DFT results

SevenNet-l3i5 (machine-learned potential) gives Cu4Al (C2/m) a ΔHf of -0.2 eV/atom.
LDA gives Hg3CdTe4 (P-43m) a calculated band-gap energy of 0.0 eV.
r2SCAN gives InGa5AlSb7 (R3m) (remark: doubtful: the gap is so narrow that the bands may be inverted) an effective mass of electrons of 0.03 m₀.
r2SCAN+rVV10 gives MnCN2 (R-3m) a maximum local spin moment of 4.326 μB.
r2SCAN predicts that HfSnSe2Te2 (P-3m1) (-2.4% uniaxial strain along [0001]) has a mean density of states in a window of roughly ±0.2 eV centred on EF of 0.135 states/eV per atom.
HSE06 predicts that Cu3TaS2Te2 (Cmm2) has a calculated band-gap energy of 2.0 eV.
HISS predicts that Nb2V3Al (R-3m) has a calculated band-gap energy of 0.0 eV.
LDA predicts that RbLuRuH6 (F-43m) (remark: doubtful) has a mh* (harmonic average over directions) of 3.783 m₀.
r2SCAN gives WVCSi (Pmm2) a mean density of states in a window of roughly ±0.2 eV centred on EF of 0.532 states/eV per atom, a mean Fermi velocity ⟨vF⟩ of 2.874 10⁵ m/s, a ħω_p (directional average) of 3.443 eV and a mean ρ0 × λ over crystal directions of 15.46 10⁻¹⁶ Ω m².
r2SCAN gives AgSbF6 (R-3) (remark: doubtful: it relaxed to a cell whose proportions differ from the given one's by over 8%) an elastic stiffness coefficient c13 of 11.37 GPa, an elastic stiffness coefficient c33 of 18.43 GPa, an elastic stiffness coefficient c44 of 11.34 GPa, a Poisson's ratio from the Hill-averaged bulk and shear moduli of 0.323, a polycrystalline P-wave velocity of 2.091 km s⁻¹ and a polycrystalline transverse sound velocity of 1.069 km s⁻¹.
r2SCAN predicts that CdAgScTe3 (P1) has a max. Γ phonon freq. (computed cell) of 248.8 cm^-1.
Experimentally, MoCo3 (P63/mmc) has a volume of 11.69 Å³/atom (diffraction). PET-OMat-S (machine-learned potential) predicts that MoCo3 (Pm-3m) has a volume per atom of 11 Å^3/atom.
PBEsol gives Mg2LuNbO6 (R3) a lowest q = 0 optical phonon frequency ν_opt (minus sign if imaginary) of 152.1 cm^-1, an ε∞ (isotropic average) of 4.466, a static refractive index n(0) averaged over directions of 2.113 and a Δn (ne − no) of -0.037.
PBEsol predicts that In2GaAlP4 (Cm) (-1.2% biaxial strain in the (100) plane) has a volume per atom of 22 Å^3/atom.
r2SCAN gives Ta3Pd2 (I4/mmm) (-2% biaxial strain in the (001) plane) (remark: doubtful) a strain energy of 11.58 meV atom⁻¹.
vdW-DF3-opt1 gives TiMo2GaC2 (P63/mmc) a mean density of states in a window of roughly ±0.4 eV centred on EF of 0.441 states/eV per atom.
MS-B86bl predicts that BaGe2Te3 (P-3m1) has a ΔHf of -0.6 eV/atom.
MACE-MPA-0 (machine-learned potential) predicts that HfZr3V4N4 (I4mm) has a volume per atom of 13 Å^3/atom.
SevenNet-0 (machine-learned potential) gives CsInF3 (Fm-3m) a volume per atom of 22 Å^3/atom.
r2SCAN gives Sc4S3O3 (C2) (on the lattice of Ti4S3O3) (remark: without LO-TO splitting) a top zone-centre optical mode of 710 cm^-1.
rSCAN gives B2 RuAl (Pm-3m) (-0.5% biaxial strain in the (110) plane) a mean density of states in a window of roughly ±0.2 eV centred on EF of 0.757 states/eV per atom and a mean Fermi velocity ⟨vF⟩ of 5.803 10⁵ m/s.
Experimentally, Ba3As2O8 (R-3m) has a volume of 15.63 Å³/atom (diffraction). PBEsol gives Ba3As2O8 (R-3m) a volume per atom of 15 Å^3/atom.
LDA gives MnInGaTe4 (I-4) (on the lattice of MgInGaTe4) (remark: doubtful: the gap is so narrow that the bands may be crossed or inverted) a calculated band-gap energy of 0.0 eV.
DD-RSH-CAM gives Zn2SnSiN4 (I-4) (-1% biaxial strain in the (001) plane) a calculated band-gap energy of 3.3 eV.